Simulation summary

- LuGaPAs (space group Pmm2): PBE0@PBE theoretical band gap 1.58 eV
- W2MoReS8 (space group Pm): PET-OMat-S (machine-learned potential) (remark: doubtful: it includes the strain energy of another functional's geometry) formation energy -0.60 eV/atom
- NbGe (space group F-43m): MS2 density of states within about 0.2 eV of the Fermi level 0.967 states/eV per atom, mean Fermi velocity 3.355 10⁵ m/s
- Ge3SiO8 (space group C2): r2SCAN theoretical band gap 4.28 eV
- In2GaAlO6 (space group P-6m2): PBE static dielectric constant 11.9
- ZrSiO4 (space group F-43m): revPBE theoretical smallest direct gap 5.109 eV
- WO3 (space group P-421m), +1.5% uniaxial strain along [110], other dimensions held: r2SCAN theoretical band gap 1.76 eV [expt.: unstrained WO3 (P21/c): band gap = 2.68 eV (bulk)]
- 3R-MoS2 (space group R3m): PBE+D3(BJ) (remark: without LO-TO splitting) highest zone-center phonon 463 cm-1 [expt.: MoS2 (P63/mmc): highest zone-centre phonon = 470 cm⁻¹ (300 K, infrared reflectivity)]
- GeSi3 (space group R3m), (0001) biaxial strain, ε = +2%: PET-OMat-S (machine-learned potential) lowest optical phonon at the zone centre (negative if imaginary) 97.52 cm⁻¹
- SnWO5 (space group Amm2): SevenNet-0 (machine-learned potential) volume 14.6 Å³/atom
- ZrTe2 (space group P-3m1), +3% biaxial strain in the (0001) plane, other dimensions held: LDA density of states within about 0.2 eV of the Fermi level 0.282 states/eV per atom, mean Fermi velocity 4.367 10⁵ m/s, energy relative to the unstrained cell 15.06 meV/atom, mean in-plane stress, positive in tension 2.703 GPa
- Ti5CN4 (space group R-3m), +2% biaxial strain in the (0001) plane: RPBE density of states within about 0.2 eV of the Fermi level 0.391 states/eV per atom